Simulation summary

According to EAM (force field), CoPtNi (space group #44) has a volume per atom of 12.0 A^3/atom.

At the r2SCAN meta-GGA level, Sc8Se7S5 (space group C2) shows a volume per atom of 23.0 A^3/atom.

According to PET-OMAD-S (machine-learned potential), Nb2BSb (space group P63/mmc) has a volume per atom of 16.1 A^3/atom.

According to r2SCAN meta-GGA, Sc₄N₂O₃ (space group #12) has a volume per atom of 12.4 A^3/atom.

According to DFT (PBEsol), RbKS5 (space group Cm) has a volume per atom of 30.1 A^3/atom.

At the GFN1-xTB (tight binding) level, SiSn (space group #187) (+2% (0001) biaxial strain) shows a volume per atom of 27.8 A^3/atom.

At the HSE06 hybrid DFT level, Na₃AgBr₃I (space group #8) shows a volume per atom of 36.3 A^3/atom.

At the DFT (PBEsol) level, PbSe₂ (space group #140) shows a volume per atom of 26.2 A^3/atom.

At the HISS level, Ni₂PdO₄ (space group #65) shows a volume per atom of 10.5 A^3/atom.

At the vdW-DF3-opt2 level, Ga2Al2Te3S3 (space group Cm) shows a volume per atom of 24.2 A^3/atom.

At the mBEEF level, α-quartz SiO₂ (at p = 12 GPa) shows a volume per atom of 10.7 A^3/atom. As measured, SiO2 (P3221) at ambient pressure has a volume of 12.56 Å³/atom (diffraction).

At the BEEF-vdW level, LiSr₂AgP₂ (space group #187) shows a volume per atom of 23.3 A^3/atom.

According to r2SCAN meta-GGA, Hf₂Zr₃NbN₆ (space group #189) has a volume per atom of 11.7 A^3/atom.

At the DFT-LDA level, Cd2SnSiN4 (space group I-4) shows a volume per atom of 13.1 A^3/atom.

At the DFT (PBEsol) level, Ga3Al2P4As (space group R3m) shows a volume per atom of 20.7 A^3/atom.

At the SevenNet-0 (machine-learned potential) level, YWN₃ (space group #161) shows a volume per atom of 12.9 A^3/atom.